Computed values

Calculations on the neutral V_{Ga} defect (site 2 of 3) in Al2Ga5InN8 in C222 (32-atom cell) with HISS yield a total spin moment ms of the cell of 3 μB and a maximum local spin moment of 0.681 μB.

Calculations on TiS in P63/mmc with DFT (r2SCAN) yield an average volume per atom of 15 A^3/atom. As measured, it has a volume of 15.18 Å³/atom (diffraction).

With EAM (force field), we obtain for Mo5Ta4 in I4/mmm (remark: without LO-TO splitting) a highest-frequency Γ mode without LO–TO splitting of 226 cm^-1.

Calculations on Hf3Ti2TaN6 in C2/m with DFT (PBEsol) yield an average volume per atom of 11 A^3/atom.

Calculations on a freestanding sheet of CrSeI in P21/m (1 layer) with DFT-LDA yield a VBM depth below vacuum of 5.3 eV.

With DFT (PBEsol), we obtain for the Au_{Ga} defect in zinc-blende GaN (1 in 16) a total spin moment ms of the cell of 2 μB and a maximum local spin moment of 0.516 μB.

With DFT (r2SCAN), we obtain for the neutral V_{Sb} defect in Ni6HfSb in P4/mmm (32-atom cell) a mean outward relaxation of the nearest neighbours around the defect of -0.070 angstrom and a largest displacement of a host atom of 0.076 angstrom.

With DFT-LDA, we obtain for the neutral V_{Ge} defect (next to 2 S and 4 Se) in Sn2Ge3S2Se3 in Cm (30-atom cell, from the pure elements) (remark: doubtful: it includes the strain energy of another functional's geometry) a ΔEf of 0.5 eV.

With DFT (PBEsol), we obtain for Ti substituting for Hf in ScHfPt4In2 in P-6m2 (1 in 4) a substitution energy of 0.9 eV.

With DFT (r2SCAN), we obtain for GaAl3Lu4C4 in Cm a calculated band gap of 0.0 eV.

Calculations on AgRbI2 in I-4m2 with DFT-LDA yield a calculated maximum gap around the Fermi energy of 2.013 eV and a calculated E_gap (HOMO-LUMO) of 2.013 eV.

With optPBE-vdW, we obtain for ZnCuNiRh in F-43m an electronic density of states near the Fermi level (within about 0.4 eV) of 1.266 states/eV per atom.

With hybrid DFT (HSE06), we obtain for the Bi2SnMg(110) surface in I-42d (7.1 Å film) an EA of 4.2 eV.

With TPSSh, we obtain for V2SiO5 in I41/amd (remark: doubtful) a calculated maximum gap around the Fermi energy of 1.069 eV and a calculated E_gap (HOMO-LUMO) of 1.069 eV.

Calculations on the neutral Mo_{La} defect in MoLa2O6 in P21/c (36-atom cell) with r2SCAN+rVV10 yield a total spin moment ms of the cell of 3 μB and a maximum local spin moment of 1.762 μB.

Calculations on Cs4Rb4Te3Se in I4mm with GW (G0W0@HSE06) yield a calculated band gap of 3.4 eV.